First-principles data

We ran PBE on fluorite-type PtGa2 (Fm-3m) (+3.38% shear strain between [110] and [001]) (remark: without LO-TO splitting) and found that its highest zone-center phonon frequency is 166 cm-1.

We ran r²SCAN on TiHfCN (P3m1) (remark: without LO-TO splitting) and found that its highest zone-center phonon frequency is 725 cm-1.

We ran PET-MAD-S 1.6 (machine-learned potential) on Ag<sub>3</sub>In (Pmm2) (remark: without LO-TO splitting) and found that its highest zone-center phonon frequency is 157 cm-1.

Measurements on BaAlGeH (P3m1) find a highest zone-centre phonon of 1250 cm⁻¹ (powder, infrared and inelastic neutron scattering). When BaAlGeH (P3m1) is calculated with PBE+D3(BJ) (remark: without LO-TO splitting), the highest zone-center phonon frequency is 1271 cm-1.

When anti-CdCl2-type Cs2O (R-3m) (at 4.5 GPa) is calculated with PET-OMAD-S (machine-learned potential) (remark: without LO-TO splitting), the highest zone-center phonon frequency is 306 cm-1.

We ran PET-MAD-S 1.6 (machine-learned potential) on Ta3MoC2 (P3m1) (remark: without LO-TO splitting) and found that its highest zone-center phonon frequency is 630 cm-1.

When Ti<sub>2</sub>NbMoN<sub>4</sub> (Cmmm) is calculated with PET-MAD-S 1.6 (machine-learned potential) (remark: without LO-TO splitting), the highest zone-center phonon frequency is 595 cm-1.

We ran r²SCAN on rock-salt YSe (remark: without LO-TO splitting) and found that its highest zone-center phonon frequency is 206 cm-1.

In experiments on unstrained Mg2Si (Fm-3m), the highest zone-centre phonon is 267 cm⁻¹ (at 300 K). We ran SevenNet-l3i5 (machine-learned potential) on β-Mg<sub>2</sub>Si (ε<sub>biax</sub> = -2.25% in the (001) plane) (remark: without LO-TO splitting) and found that its highest zone-center phonon frequency is 214 cm-1.

We ran PBE on fluorite-type LaH<sub>2</sub> (Fm-3m) (ε<sub>biax</sub> = +0.5% in the (001) plane) (remark: without LO-TO splitting) and found that its highest zone-center phonon frequency is 932 cm-1.

When AgCuAl<sub>2</sub> (P2/m) is calculated with EAM (force field) (remark: doubtful: it relaxed to a cell whose proportions differ from the given one's by over 8%; without LO-TO splitting), the highest zone-center phonon frequency is 314 cm-1.

When AgCuAl (P3m1) is calculated with PBEsol (remark: without LO-TO splitting), the highest zone-center phonon frequency is 295 cm-1.

We ran PBEsol on GaBAs<sub>2</sub> (R3m) (+3% uniaxial deformation along [0001]) (remark: without LO-TO splitting) and found that its highest zone-center phonon frequency is 603 cm-1.

When ordered Ga<sub>0.25</sub>Al<sub>0.75</sub>As (R3m) is calculated with PBEsol (remark: without LO-TO splitting), the highest zone-center phonon frequency is 376 cm-1.

We ran PET-OMat-S (machine-learned potential) on TaSbS<sub>2</sub> (P-6m2) (remark: without LO-TO splitting) and found that its highest zone-center phonon frequency is 387 cm-1.

In experiments on TaAs2 (C2/m), the highest zone-centre phonon is 286 cm⁻¹ (by Raman scattering, on a single crystal). When TaAs<sub>2</sub> (I4/mmm) is calculated with PBEsol (remark: without LO-TO splitting), the highest zone-center phonon frequency is 220 cm-1.

We ran PBEsol on In<sub>2</sub>AlSb<sub>2</sub>As (I-4m2) (remark: without LO-TO splitting) and found that its highest zone-center phonon frequency is 316 cm-1.

We ran PBEsol on D022 VNi<sub>3</sub> (remark: without LO-TO splitting) and found that its highest zone-center phonon frequency is 278 cm-1.

When AlBNAs (R3m) is calculated with PET-OMAD-S (machine-learned potential) (remark: without LO-TO splitting), the highest zone-center phonon frequency is 846 cm-1.

When Sb<sub>4</sub>C<sub>3</sub> (R-3m) is calculated with PBEsol (remark: without LO-TO splitting), the highest zone-center phonon frequency is 552 cm-1.

We ran PBEsol on TiMo (Cmme) (remark: without LO-TO splitting) and found that its highest zone-center phonon frequency is 233 cm-1.

When V<sub>3</sub>HfCN<sub>3</sub> (P4mm) is calculated with PBEsol (remark: without LO-TO splitting), the highest zone-center phonon frequency is 683 cm-1.

Experiment gives NaF (Fm-3m) at ambient pressure a highest zone-centre phonon of 250.5 cm⁻¹. When B1 NaF (under 4.5 GPa pressure) is calculated with PBEsol (remark: without LO-TO splitting), the highest zone-center phonon frequency is 294 cm-1.

In the lab, NaCl (Fm-3m) shows a highest zone-centre phonon of 164 cm⁻¹ (film, far-infrared transmission). When B1 NaCl is calculated with optB88-vdW (remark: without LO-TO splitting), the highest zone-center phonon frequency is 177 cm-1.